[DFT-r2SCAN] orthorhombic Gd2LuSi2H4 [Cmmm]: shear modulus G = 64.1 GPa, Young modulus = 154 GPa
[DFT-PBE] monoclinic trihafnium tetranitride [Cm]: D_calc = 7.64 g/cm3, E_hull (compound itself excluded from the hull) = 176 meV per atom, cohesion energy = 7.17 eV atom⁻¹; vs lab value: Hf3N4 (cubic (c-Hf3N4), I-43d): density 13.06 g/cm³
[DFT-PBE] BeSiN2 [P-4m2]: D_calc = 3.21 g/cm3, cohesion energy = 5.90 eV atom⁻¹; vs lab value: BeSiN2 (wurtzite, P63mc): density 3.24 g/cm³ (calculated from lattice parameters, X-ray)
[DFT-PBE] hexagonal NdNiGa [P-62m]: shear modulus G = 22.9 GPa, Young modulus = 63 GPa
[DFT-PBE] CaBeGe [P4/nmm]: net spin moment = 0.0 μB/atom
[DFT-r2SCAN] trigonal Ni2ZnAl2 [P-3m1]: theoretical electronic band gap = 0.0 eV
[rev-vdW-DF2] rhombohedral ScAlTe3 [R3m]: D_calc = 4.92 g/cm3, E_hull (compound itself excluded from the hull) = 7 meV per atom
[an optimally tuned hybrid (PBE-based, with a spin-orbit correction)] RbCa2InBr6 [Amm2]: theoretical difference between the minimum direct gap and the fundamental gap with the optimally tuned hybrid functional = 0.19 eV
[r²SCAN+rVV10] Cs2HgPb [I-42m]: formation energy per atom = -0.2 eV atom⁻¹
[r²SCAN+U] PdVF6 [P-1]: site magnetic moment (max.) = 1.41 Bohr magnetons, magnetization = 0.00 T, energy gain of the FM state over the most stable alternative spin configuration = -41 meV per magnetic atom
[r²SCAN+U fit to orders] rhombohedral Ca4MnO5 [R-3m], transition: Néel: Curie-Weiss temperature from energy mapping = -170 K, magnon bandwidth W from a fit to the energies of magnetic configurations = 16 meV, magnon velocity vm by energy-mapping analysis = 4.9 km s⁻¹
[r²SCAN+rVV10] trigonal LuMg2AlTe5 [P-3m1]: theoretical electronic band gap = 0.0 eV
[DFT-r2SCAN] monoclinic NaCuFe2Se3S [Cm]: D_calc = 4.05 g/cm3, E_hull (compound itself excluded from the hull) = 30 meV per atom, cohesion energy = 3.70 eV atom⁻¹
[DFT-r2SCAN] tetragonal Nb2RhB2H [P4/mbm]: average volume per atom = 10 Å³/atom
[r²SCAN+rVV10] trigonal Rb2LiRhBr6 [P-3m1]: D_calc = 4.38 g/cm3, E_hull (compound itself excluded from the hull) = -9 meV per atom, cohesion energy = 3.20 eV atom⁻¹
[r²SCAN fit to orders] RbCr5Se8 [C2/m]: magnon bandwidth W from a fit to the energies of magnetic configurations = 79 meV, Curie-Weiss temperature from energy mapping = 258 K, spin-wave stiffness D from energy mapping = 76 meV Å²
[r²SCAN+U, by a search for non-collinear orders] monoclinic CuMnF4 [Pc]: total magnetic moment allowing for noncollinear order = 4.00 μB per formula unit
[DFT-PBE] monoclinic NiFe2O2F4 [C2/m]: formation energy per atom = -1.6 eV atom⁻¹
[DFT-r2SCAN] orthorhombic Ba3PtSn [Pnma]: average volume per atom = 42 Å³/atom
[r²SCAN+rVV10] trigonal ZnZrTe [P-3m1]: formation energy per atom = -0.6 eV atom⁻¹
[DFT-r2SCAN] Na3FeO2 [Fmmm]: D_calc = 2.49 g/cm3, E_hull (compound itself excluded from the hull) = 88 meV per atom, cohesion energy = 3.50 eV atom⁻¹
[DFT-r2SCAN] NdPd4Sb12 [Im-3]: average volume per atom = 26 Å³/atom
[DFT-r2SCAN] tetragonal EuCuF4 [I4/mcm]: average volume per atom = 14 Å³/atom
[DFT-PBE] TiS2 [Pnnm]: average volume per atom = 19 Å³/atom; vs lab value: TiS2 (C2/m): volume 39.12 Å³/atom (diffraction)